Computed values

| Crystal | Space group | System | Theory | Result | expt. |
|---|---|---|---|---|---|
| SnZnS2 | P6_3mc | two-dimensional structure, layer count 1 | HSE06 | calculated E_g^dir 1.888 eV | - |
| MgCu2SiSSe3(010) surface | Cm | film thickness 4.0 Å | HSE06 | calculated E_g^dir 3.372 eV | - |
| Cd2ZnSeTe2 | Cm | (010) surface, 8.8 Å film | r2SCAN-L | calculated E_g^dir 1.791 eV | - |
| ordered PbS0.6Se0.4(110) surface | I4/mmm | film thickness 12.0 Å | HSE06 | calculated E_g^dir 1.784 eV | - |
| MgCd3HgTe5 | Cm | - | r²SCAN | calculated E_g^dir 1.015 eV | - |
| Ag2GeS3(001) surface | P2_1/c | film thickness 11.7 Å | LDA | calculated E_g^dir 1.678 eV | bulk Ag2GeS3 (Cmc21): smallest direct gap = 2.13 eV (powder, UV-vis diffuse reflectance) |
| Hf2ZrTiSe8 | P2/m | - | r²SCAN | calculated E_g^dir 0.411 eV | - |
| RuIn3 | P4_2/mnm | - | vdW-DF3-opt2 | calculated E_g^dir 0.553 eV | - |
| NaLiBe2As2 | P-3m1 | - | LDA | calculated E_g^dir 1.824 eV | - |
| K2CaBr4 | - | (100)-cut slab, thickness: approx. 12 Å, indexing: ordered cell, substitution: I for outermost Br | HISS+SOC | calculated E_g^dir 5.149 eV | - |
| Ba3MgGe2(010) surface | Ibam | film thickness 15.3 Å | HSE06 | calculated E_g^dir 0.517 eV | - |
| Ti2GeO6(001) surface | P4_2/mnm | film thickness 17.6 Å | HSE06 | calculated E_g^dir 3.025 eV | - |
| HfS2Cl2 | C2/m | two-dimensional structure, number of layers: 2 | HSE06+D3 | calculated E_g^dir 2.790 eV | - |
| HgTlCl(100) surface | P4/nmm | film thickness 10.9 Å | WC | calculated E_g^dir 1.611 eV | - |
| Sr2Zr3O8 | C2/m | - | HISS | calculated E_g^dir 6.599 eV; directional harmonic mean hole mass ⟨1/m_h*⟩⁻¹ 2.065 m_0 | - |
| LuCuO3(100) surface | Pnma | film thickness 12.2 Å | HSE12s+SOC | calculated E_g^dir 2.210 eV | - |
| AlHfNbO6 | P4_2nm | - | PBEsol | calculated E_g^dir 2.403 eV | - |
| Sr4O3F2 | C2/m | - | HSE12 | calculated E_g^dir 5.207 eV | - |
| SrAl2Te4 | - | (100)-cut slab, thickness ≈ 12 Å, indices referred to the ordered cell | HSEsol | calculated E_g^dir 2.426 eV | - |
| Ba2ZnBi2 | Cmc2_1 | - | HISS | calculated E_g^dir 0.496 eV | - |
| Ruddlesden-Popper Ba2ZrO4(100) surface | I4/mmm | film thickness 6.3 Å | PBEsol | calculated E_g^dir 2.585 eV | - |
| ordered Mg2Si0.25Sn0.75 | - | (111)-cut slab, t ≈ 12 Å, outermost Mg atoms replaced with Cd | HSE06 | calculated E_g^dir 0.281 eV | - |
| Cs2SiH6(110) surface | Fm-3m | film thickness 8.9 Å | HSE06 | calculated E_g^dir 3.266 eV | - |
| LiYPo2 | R-3m | (11-20) surface, 13.1 Å film | HSE06 | calculated E_g^dir 1.642 eV | - |
| Y2GeCl2 | R-3m | two-dimensional structure, layer count 1 | HSE06+D3 | calculated E_g^dir 1.113 eV | - |
| InGaS2 | Cm | sheet, 1 layer | LDA | calculated E_g^dir 2.337 eV | - |
| CaLaAgTe3(010) surface | P2_1/m | film thickness 4.3 Å | HISS+SOC | calculated E_g^dir 2.697 eV | - |
| CaTl2Br4 | C2/m | - | PBEsol | calculated E_g^dir 3.362 eV | - |
| CsAlSe2(001) surface | C2/c | film thickness 22.2 Å | HSE06 | calculated E_g^dir 3.549 eV | - |
| Sb6S4Se2Te3 | Cm | two-dimensional structure, number of layers: 2 | HSE06+D3(BJ) | calculated E_g^dir 0.711 eV; directional harmonic mean hole mass ⟨1/m_h*⟩⁻¹ 0.542 m_0 | - |
| Sr2HgAsSb | Cmc2_1 | - | HSE06 | calculated E_g^dir 0.426 eV | - |
| TlCuHfS3 | Cmcm | (110) surface, 10.6 Å film | LDA | calculated E_g^dir 1.028 eV | - |